Calculated properties

Mo₃NbTaAg [Cmm2]; DFT (LDA); near-Fermi-level density of states (DOS, window half-width ≈ 0.2 eV) 0.775 states/eV per atom
Ru₄Mo [P6̄m2], +1% biaxial strain in the (0001) plane; WC; near-Fermi-level density of states (DOS, window half-width ≈ 0.2 eV) 0.949 states/eV per atom
Nb2AgCu [P4mm]; DFT-PBEsol; near-Fermi-level density of states (DOS, window half-width ≈ 0.2 eV) 0.867 states/eV per atom; average vF 3.536 10⁵ m/s
ZrHfCN [P3m1], +2.4% uniaxial strain along [1-100]; DFT-PBE; near-Fermi-level density of states (DOS, window half-width ≈ 0.2 eV) 0.332 states/eV per atom; average vF 4.905 10⁵ m/s; total energy per atom referenced to zero strain 8.555 meV/atom; axial stress under uniaxial loading (tensile positive) 9.148 GPa
CoNi₅Si₂Ge [Amm2], on the lattice of Pd5CoSi2Ge; revPBE; near-Fermi-level density of states (DOS, window half-width ≈ 0.2 eV) 0.678 states/eV per atom
double perovskite MoTiSr₂O₆ [Fm3̄m]; DFT-PBEsol; near-Fermi-level density of states (DOS, window half-width ≈ 0.2 eV) 0.313 states/eV per atom
AgW₆ [Fmmm], +1.6% biaxial strain in the (100) plane; r2SCAN+rVV10; near-Fermi-level density of states (DOS, window half-width ≈ 0.2 eV) 0.501 states/eV per atom
In₂Cu₂AgAu [P6̄m2]; DFT-PBEsol; near-Fermi-level density of states (DOS, window half-width ≈ 0.2 eV) 0.233 states/eV per atom
Fe4Co3Pt [Cmmm], -1% uniaxial strain along [010]; DFT-PBE; near-Fermi-level density of states (DOS, window half-width ≈ 0.2 eV) 0.986 states/eV per atom; spin polarization near EF -69.63 %; max. atomic spin moment ms 2.816 μ_B; total energy per atom referenced to zero strain 0.193 meV/atom; axial stress under uniaxial loading (tensile positive) -0.719 GPa
Ni₃Co₄Mn [P4̄m2], +2% uniaxial strain along [001], other dimensions held; DFT (LDA); near-Fermi-level density of states (DOS, window half-width ≈ 0.2 eV) 1.118 states/eV per atom; spin polarization near EF -28.75 %; max. atomic spin moment ms 2.883 μ_B
CrNiAs [P-62m], -0.75% uniaxial strain along [11-20]; DFT (LDA); near-Fermi-level density of states (DOS, window half-width ≈ 0.2 eV) 0.937 states/eV per atom; spin polarization near EF -16.06 %; max. atomic spin moment ms 1.252 μ_B; total energy per atom referenced to zero strain 0.458 meV/atom; axial stress under uniaxial loading (tensile positive) -1.604 GPa; vs lab value: unstrained CrNiAs (P-62m): ordered moment 1.25 μB (powder, for Cr, neutron diffraction)
SnSi₃C₂Ge₂ [Pmm2], -2.4% biaxial strain in the (100) plane; DFT-PBE; near-Fermi-level density of states (DOS, window half-width ≈ 0.2 eV) 0.216 states/eV per atom
Fe [Fm-3m]; DFT-PBEsol (remark: doubtful); near-Fermi-level density of states (DOS, window half-width ≈ 0.2 eV) 1.638 states/eV per atom; average vF 3.709 10⁵ m/s; Voigt–Reuss–Hill shear modulus 193.2 GPa; Hill-averaged Young's modulus 481.8 GPa; elastic stiffness c11 470.9 GPa; elastic stiffness c12 240.4 GPa; vs lab value: Fe (bcc, Im-3m): Young's modulus 200 GPa (average); Fe (α, bcc, Im-3m): shear modulus 84 GPa
Ti₂S₃Se [P3m1]; DFT-PBE; near-Fermi-level density of states (DOS, window half-width ≈ 0.2 eV) 0.216 states/eV per atom
RbScRu2O6 [I-42m]; DFT-PBEsol; near-Fermi-level density of states (DOS, window half-width ≈ 0.2 eV) 0.593 states/eV per atom
V₂STe₂ [P6̄m2], +1.8% shear strain between [1-100] and [11-20]; DFT-PBEsol (remark: doubtful: the average over energy may be far from the value at the Fermi level itself, and can even change the other way); near-Fermi-level density of states (DOS, window half-width ≈ 0.2 eV) 0.480 states/eV per atom
RhCu2Al [P4/mmm]; DFT-PBEsol; near-Fermi-level density of states (DOS, window half-width ≈ 0.2 eV) 0.243 states/eV per atom; average vF 6.433 10⁵ m/s
LiGaTe₂ (lithium gallium telluride) [R3m]; RPBE+SOC; near-Fermi-level density of states (DOS, window half-width ≈ 0.2 eV) 0.445 states/eV per atom; average vF 5.339 10⁵ m/s
MnWSi2 [Amm2]; r2SCAN+rVV10; near-Fermi-level density of states (DOS, window half-width ≈ 0.2 eV) 0.562 states/eV per atom; average vF 2.791 10⁵ m/s
MnP-type NiSi [Pnma]; WC (remark: doubtful: the k-mesh, or the interpolation on it, may be too coarse); near-Fermi-level density of states (DOS, window half-width ≈ 0.2 eV) 0.264 states/eV per atom
MoVSi₄ [Cmmm]; DFT-PBEsol; near-Fermi-level density of states (DOS, window half-width ≈ 0.2 eV) 0.358 states/eV per atom
GeSn₃C₄ [R3m]; optB88-vdW; near-Fermi-level density of states (DOS, window half-width ≈ 0.2 eV) 0.180 states/eV per atom
SiGe [P6₃/mmc], at 2 GPa; DFT-PBEsol; near-Fermi-level density of states (DOS, window half-width ≈ 0.2 eV) 0.361 states/eV per atom; average vF 11.17 10⁵ m/s; enthalpy referenced to the hexagonal wurtzite (WZ) structure 191.2 meV/atom
Cu₂Pt [P3̄m1], on the lattice of PtNi2; DFT-PBE; near-Fermi-level density of states (DOS, window half-width ≈ 0.2 eV) 0.331 states/eV per atom; average vF 8.727 10⁵ m/s